Simulation summary

PBE0-1/3 predicts that PtRaBr6 in R-3m, No. 166 has a calculated VBM–CBM gap of 3.3 eV.

DFT (r2SCAN) predicts that Ag3Pt in Pm-3m, No. 221 (+1% uniaxial strain along [111]) has a calculated VBM–CBM gap of 0.0 eV.

HSEsol predicts that PtTe2 in P-3m1, No. 164 (+0.75% shear strain between [1-100] and [11-20]) has a calculated VBM–CBM gap of 0.0 eV. Experimentally, PtTe2 (layered 1T, P-3m1) has a band gap of 0.5 eV (monolayer, scanning tunneling spectroscopy).

hybrid DFT (HSE06) predicts that AlV2 in Cmcm, No. 63 (at 6 GPa) has a calculated VBM–CBM gap of 0.0 eV.

hybrid DFT (HSE06) predicts that KScS2 in R-3m, No. 166 has a calculated VBM–CBM gap of 2.8 eV.

hybrid DFT (HSE06) gives Zr3C2 in P-3m1, No. 164 (+1.5% biaxial strain in the (11-20) plane, other dimensions held) a calculated VBM–CBM gap of 0.0 eV.

r²SCANh gives AuPO4 in I-4, No. 82 a calculated VBM–CBM gap of 2.9 eV.

HSEsol gives Pt3SnS8 in P-3m1, No. 164 a calculated VBM–CBM gap of 1.1 eV.

hybrid DFT (HSE06) predicts that MgHgCd2S4 in Pmm2, No. 25 has a calculated VBM–CBM gap of 2.0 eV.

hybrid DFT (HSE06) predicts that PbSi5C4Ge2 in P3m1 has a calculated VBM–CBM gap of 0.0 eV.

hybrid DFT (HSE06) predicts that SnTe in Cmc21 has a calculated VBM–CBM gap of 0.5 eV. Measurements on SnTe (phase not stated) find a band gap of 0.3 eV (4 K, approximate).

r²SCAN+D3(BJ)+SOC predicts that NbTaGe in Fmmm, No. 69 (-2% uniaxial strain along [001]) has a calculated VBM–CBM gap of 0.0 eV.

hybrid DFT (HSE06) gives Li3Au3H4F2 in Cm a calculated VBM–CBM gap of 2.0 eV.

evGW@r²SCAN predicts that LaCuOS in P4/nmm has a calculated VBM–CBM gap of 3.3 eV. Experiment gives it a band gap of 3.1 eV (ZrCuSiAs type, direct).

GW (G₀W₀@r²SCAN) gives Sn2GeSi in R3m, No. 160 (-1.5% biaxial strain in the (0001) plane) (remark: doubtful) a calculated VBM–CBM gap of 0.7 eV.

hybrid DFT (HSE06) predicts that TaNbW2 in P2/m has a calculated VBM–CBM gap of 0.0 eV.